At the r2SCAN+rVV10 level, AlB5N5As (space group P-6m2) shows a volume of 12.7 Å³ per atom.
At the HSE06 level, K2MnGeF6 (space group R-3) (-2% biaxial strain in the (0001) plane) shows a volume of 15.6 Å³ per atom.
According to r2SCAN, Ti₄NiAg (space group No. 123) (ε_biax = -1% in the (110) plane) has a volume of 15.7 Å³ per atom.
According to r2SCAN, Zn3SnCd6S2Te8 (space group P1) has a volume of 31.6 Å³ per atom.
According to SevenNet-l3i5 (machine-learned potential), HfFeCu₄ (space group No. 216) has a volume of 13.2 Å³ per atom.
At the PET-MAD-S 1.6 (machine-learned potential) level, In₄BiTe₃ (space group No. 139) shows a volume of 30.2 Å³ per atom.
At the r2SCAN level, La₂IrO₅ (space group No. 87) (under an applied pressure of 7.5 GPa) shows a volume of 14.1 Å³ per atom.
Experimentally, CB4Cl6O (R3m) has a volume of 22.69 Å³/atom (292 K, diffraction). According to MACE-MPA-0+D3(BJ) (machine-learned potential), CB₄Cl₆O (space group No. 160) (remark: doubtful: it relaxed to a cell whose proportions differ from the given one's by over 8%) has a volume of 21.8 Å³ per atom.
At the PET-OMAD-S (machine-learned potential) level, WV₄ (space group No. 87) (ε_biax = +1% in the (001) plane) shows a volume of 13.6 Å³ per atom.
At the PBEsol level, GaAl₂N₂As (space group No. 156) (ε_biax = -0.75% in the (101̄0) plane) shows a volume of 13.7 Å³ per atom.
At the r2SCAN level, Ti₆Si₂BC (space group No. 12) (ε_biax = +1% in the (001) plane) shows a volume of 14.1 Å³ per atom.
At the SevenNet-l3i5 (machine-learned potential) level, Pb₂CdSnS₄ (space group No. 166) shows a volume of 24.9 Å³ per atom.
According to r2SCAN+D4, C6H2B2Cl2S4 (space group P-1) (at 2 GPa) has a volume of 15.1 Å³ per atom.
At the r2SCAN level, Ba₄CuNiF₁₂ (space group No. 12) shows a volume of 14.8 Å³ per atom.
According to r2SCAN, Si₃GeC₄ (space group No. 156) has a volume of 10.7 Å³ per atom.
At the PBEsol level, HfZrB₄ (space group No. 191) (ε_biax = -2% in the (101̄0) plane) shows a volume of 9.6 Å³ per atom.